DFT-PBEsol run on TaSiC2 [P-4m2, no. 115] finished: B0 = 217 GPa
DFT-r2SCAN run on TaRhAl2 [P4/mmm, no. 123] finished: B0 = 184 GPa
DFT-PBEsol run on NbTa2C3 [I4/mmm, no. 139] finished: B0 = 336 GPa
PET-OMAD-S (machine-learned potential) run on antifluorite Mg2Sn [Fm-3m], at 1.5 GPa finished: B0 = 46 GPa; vs experiment: Mg2Sn (Fm-3m) at ambient pressure: bulk modulus = 41.3 GPa (single crystal, from measured single-crystal elastic constants)